First-principles data

Crystal; Symmetry; Functional; Second-order elastic constant C33 [GPa]; Second-order elastic constant C44 [GPa]; Second-order elastic constant C66 [GPa]; experiment
cubic trihafnium tetranitride; I-43d, no. 220; PBEsol; 460; 142; 142; -
MnP-type NiSi; Pnma; optB88-vdW; 222; 97.8; 118; -
lakargiite (calcium zirconium trioxide); -; SCAN; 283; 85.6; 96.1; -
galenobismutite (PbBi₂S₄); -; PBE+D3; 88.6; 38.9; 26.8; -
rock-salt MgS; Fm-3m; LDA; 164; 57.0; 57.0; -
hcp osmium; -; B3LYP; 823; 260; 252; C33 819.9 GPa (single crystal, 300 K), C44 270 GPa (single crystal), C66 268 GPa (single crystal)
body-centered cubic elemental sodium; -; vdW-DF3-opt2; 9.0; 6.2; 6.2; C44 4.19 GPa (cubic, single crystal, 299 K)
Be (beryllium); P6₃/mmc, no. 194; vdW-DF2; 383; 167; 142; C33 342.2 GPa (hexagonal, single crystal, 75 K), C44 162.5 GPa (hcp, single crystal), C66 132.8 GPa (hcp, 300 K)